Computed values

Q: What does GFN1-xTB (tight binding) give for TaSi4C5 (R3m, #160) (remark: without LO-TO splitting)?
A: The highest zone-center phonon frequency is 814 cm-1.

Task: estimate the DFT-LDA result for AgIn (P4/mmm) (+2.4% biaxial strain in the (001) plane) (remark: without LO-TO splitting).
Answer: highest zone-center phonon frequency 126 cm-1

Task: estimate the DFT (PBEsol) result for Ga2InN3 (P-3m1, #164) (remark: without LO-TO splitting).
Answer: highest zone-center phonon frequency 597 cm-1

Task: estimate the RPBE result for Cs2BrI (P4/mmm, #123) (remark: without LO-TO splitting).
Answer: highest zone-center phonon frequency 67 cm-1

Q: What does PET-OMat-S (machine-learned potential) give for Ta2ZrN3 (P-6, #174) (remark: without LO-TO splitting)?
A: The highest zone-center phonon frequency is 676 cm-1.

Q: What does DFT (PBE) give for Cd2SeS (P-4m2, #115) (biaxially strained by +0.75% in the (001) plane) (remark: without LO-TO splitting)?
A: The highest zone-center phonon frequency is 234 cm-1.

Q: What does Stillinger-Weber (force field) give for Zn2SeTe (P3m1, #156) (remark: without LO-TO splitting)?
A: The highest zone-center phonon frequency is 314 cm-1.

Task: estimate the DFT (PBEsol) result for O3-NaCoO2 (R-3m) (remark: without LO-TO splitting).
Answer: highest zone-center phonon frequency 577 cm-1
As measured, NaCoO2 (R-3m) has a highest zone-centre phonon of 586 cm⁻¹ (powder, Raman scattering).

Q: What does r2SCAN meta-GGA give for TiO2 (Pnma, #62) (+2.25% [100]/[010] shear strain) (remark: without LO-TO splitting)?
A: The highest zone-center phonon frequency is 1017 cm-1.
In the lab, unstrained TiO2 (rutile, P42/mnm) shows a highest zone-centre phonon of 24.78 THz (B2g mode, Raman scattering).

Q: What does DFT (PBE) give for rock-salt BaS (+2% strain along [001], no Poisson relaxation) (remark: without LO-TO splitting)?
A: The highest zone-center phonon frequency is 139 cm-1.
In the lab, unstrained BaS (Fm-3m) shows a highest zone-centre phonon of 150 cm⁻¹ (infrared reflection TO mode).

Task: estimate the DFT-LDA result for Ba2PCl (R-3m, #166) (under uniaxial strain of +1.5% in the [1-100] direction) (remark: without LO-TO splitting).
Answer: highest zone-center phonon frequency 220 cm-1

Q: What does DFT (PBEsol) give for GaSb (F-43m) (on the lattice of GaBi) (remark: without LO-TO splitting)?
A: The highest zone-center phonon frequency is 192 cm-1.
Measurements on GaSb (F-43m) find a highest zone-centre phonon of 226 cm⁻¹ (by Raman scattering, on a bulk sample).

Task: estimate the MACE-MPA-0 (machine-learned potential) result for Ba2TiRuO6 (P4/mmm) (remark: without LO-TO splitting).
Answer: highest zone-center phonon frequency 561 cm-1

Q: What does PET-MAD-S 1.6 (machine-learned potential) give for CsPbBr2Cl (P4/mmm) (remark: without LO-TO splitting)?
A: The highest zone-center phonon frequency is 129 cm-1.

Q: What does GFN1-xTB (tight binding) give for GaAl3As4 (Amm2, #38) (biaxially strained by +1.2% in the (100) plane) (remark: without LO-TO splitting)?
A: The highest zone-center phonon frequency is 337 cm-1.

Task: estimate the PET-OMat-S (machine-learned potential) result for Ga5AlP3As3 (Cm, #8) (remark: without LO-TO splitting).
Answer: highest zone-center phonon frequency 413 cm-1

Q: What does PET-OMat-S (machine-learned potential) give for Sm2CuS4 (I4/mmm, #139) (remark: without LO-TO splitting)?
A: The highest zone-center phonon frequency is 449 cm-1.

Q: What does DFT (PBE) give for an isolated sheet of Sb4SeTe5 (both in-plane lattice constants changed by +1%) (remark: without LO-TO splitting)?
A: The highest zone-center phonon frequency is 171 cm-1.

Task: estimate the DFT (PBEsol) result for cuprite (Cu2O) (+3% strain along [111], no Poisson relaxation) (remark: without LO-TO splitting).
Answer: highest zone-center phonon frequency 632 cm-1
In experiments on unstrained Cu2O (cuprite, Pn-3m), the highest zone-centre phonon is 605 cm⁻¹ (single crystal, infrared reflectance with Kramers-Kronig transformation).

Task: estimate the DFT (PBE) result for an isolated sheet of GaSe (both in-plane lattice constants changed by -1.2%) (remark: without LO-TO splitting).
Answer: highest zone-center phonon frequency 305 cm-1

Task: estimate the EAM (force field) result for TaMo (Pm-3m) (+1.8% shear strain between [001] and [110]) (remark: without LO-TO splitting).
Answer: highest zone-center phonon frequency 181 cm-1

Task: estimate the DFT (PBE) result for MgZnO2 (Pmn21, #31) (biaxially strained by +1.6% in the (001) plane) (remark: without LO-TO splitting).
Answer: highest zone-center phonon frequency 518 cm-1

Q: What does PET-OMat-S (machine-learned potential) give for CaSn2Pb (P4/mmm, #123) (remark: without LO-TO splitting)?
A: The highest zone-center phonon frequency is 162 cm-1.

Q: What does DFT-LDA give for Ag5NiSn2 (Pmm2, #25) (remark: without LO-TO splitting)?
A: The highest zone-center phonon frequency is 187 cm-1.